## Cd2GeSiBi4 (I-4)
LDA results
remark: doubtful: it includes the strain energy of another functional's geometry
ΔH_f: 0.2 eV atom⁻¹

## Cd2AgSn (F-43m)
LDA results
softest optical mode frequency at q = 0 (negative if unstable): 58.39 cm^-1

## RbKLiRhH6 (P3m1)
TASK results
CBM effective mass: 1.10 m_e

## Ru2Pt3Ag (P4/mmm)
r2SCAN results
remark: without LO-TO splitting
highest phonon wavenumber at q = 0 (without LO–TO splitting): 212 cm^-1

## delafossite LaCuO2, +2.4% (0001) biaxial strain, out-of-plane dimension fixed
rev-vdW-DF2 results
remark: doubtful: the differences between the cells may be largely numerical noise or rounding
softest optical mode frequency at q = 0 (negative if unstable): 102.7 cm^-1

## PbSnO3 (Pnma)
r2SCAN results
volume: 14 Å³ per atom
experiment: PbSnO3 (Fd-3m): volume 15.39 Å³/atom (diffraction)

## V3CrB2 (Fmm2)
PBEsol results
ΔH_f: -0.6 eV atom⁻¹

## Mg2SnSiN4 (I-42m)
r2SCAN results
CBM effective mass: 0.25 m_e

## MgZnS2 (P3m1), +3% [1-100] uniaxial strain, lateral dimensions fixed
PBEsol+U results
energy relative to the unstrained structure: 5.298 meV atom⁻¹
axial stress under uniaxial loading (tensile positive): 2.884 GPa

## Li5CuO2Te (P4/mmm)
PBEsol results
bulk modulus B: 48 GPa

## SO2 (Aea2), at 3 GPa
BEEF-vdW results
softest optical mode frequency at q = 0 (negative if unstable): 73.66 cm^-1

## LuScInF7 (Amm2)
PBEsol results
hole effective mass (harmonic mean over directions): 3.344 m_e
Γ-point frequency of the computational cell's topmost phonon branch: 520.5 cm^-1

## In5AlP4As2 (P3m1)
v2-sregTM results
hole effective mass (harmonic mean over directions): 0.170 m_e

## stannite-type CuMn2InSe4, under biaxial strain of -1.5% in the (001) plane
HSE06 results
relative change in the (001) interplanar spacing: 1.892 %

## RbAcTe2 (P63/mmc)
PBEsol results
volume: 42 Å³ per atom

## AgIn2SbTe2 (I-4m2)
rev-vdW-DF2 results
softest optical mode frequency at q = 0 (negative if unstable): 30.87 cm^-1

## AlBP2 (R3m), -1% strain applied along the [0001] axis
r2SCAN results
energy relative to the unstrained structure: 1.431 meV atom⁻¹
axial stress under uniaxial loading (tensile positive): -2.770 GPa

## Hf6TeSe3 (Amm2), on the lattice of Ti6TeSe3
HSE06 results
N(E) within ~0.2 eV of E_F: 0.243 states/eV per atom

## MoOBr4 (P1)
rVV10 results
Γ-point frequency of the computational cell's topmost phonon branch: 893.7 cm^-1

## AuSn (Pnma)
HISS results
volume: 22 Å³ per atom
experiment: AuSn (P63/mmc): volume 22.35 Å³/atom (diffraction)

## Bi2O2Se (I4/mmm), +1% uniaxial strain along [100]
PBEsol results
volume: 18 Å³ per atom
experiment: unstrained Bi2O2Se (I4/mmm): volume 18.49 Å³/atom (diffraction)

## AlB3P3As (Pm)
r2SCAN results
calculated energy gap: 0.5 eV

## nickel gallium sulfide (C2/m), -3% strain applied along the [010] axis
LDA results
largest on-site spin moment: 0.917 μB

## Mg3AuAl3Si2 (P-62m)
PBEsol results
ΔH_f: -0.3 eV atom⁻¹